We ran r2SCAN+rVV10 on Sc7Ir2S2 (Imm2) and found that its magnetization M is 0.00 μ_B/atom.
We ran HSE06 hybrid DFT on Li4CrO5 (P-1) and found that its theoretical minimum direct energy gap is 2.59 eV.
We ran vdW-DF-cx on 2H-stannic sulfide and found that its volume per atom is 22.7 A^3/atom.
When the (103) face of Ta2NbC3 (Immm) is calculated with r2SCAN meta-GGA, the E_vac − EF is 3.59 eV.
When a neutral Zr vacancy in Zr3SnO8 (P1) is calculated with r2SCAN meta-GGA, the net magnetic moment of the vacancy supercell relative to the pristine supercell is 0.00 Bohr magnetons.
When La3GdO6 (Ia-3) is calculated with r2SCAN meta-GGA, the G-modulus is 45 GPa and the tensile modulus is 121 GPa.
We ran r2SCAN+U+rVV10 on the (001) surface of Cu2MgO4 (I41/amd) and found that its ionization potential (IP) is 6.06 eV.
Measurements on BiMnO3 (C2/c) find a band gap of 0.9 eV (monoclinic distorted perovskite, powder, soft X-ray emission and absorption). We ran HSE06 hybrid DFT on BiMnO3 (C2/c) and found that its theoretical minimum direct energy gap is 0.42 eV.
When BaCa15Bi32O64 (C2/m) (no spin) is calculated with r2SCAN+rVV10, the theoretical Eg is 2.08 eV.
We ran r2SCAN+rVV10 on Li2FeI4 (P-42m) and found that its volume per atom is 34.1 A^3/atom.
We ran HSE06 hybrid DFT on Gd3CuO6 (P-1) and found that its magnetization M is 0.00 μ_B/atom.
When the (320) face of InAlN2 (Pna2_1) is calculated with r2SCAN+rVV10, the surface energy is 2.14 J/m2.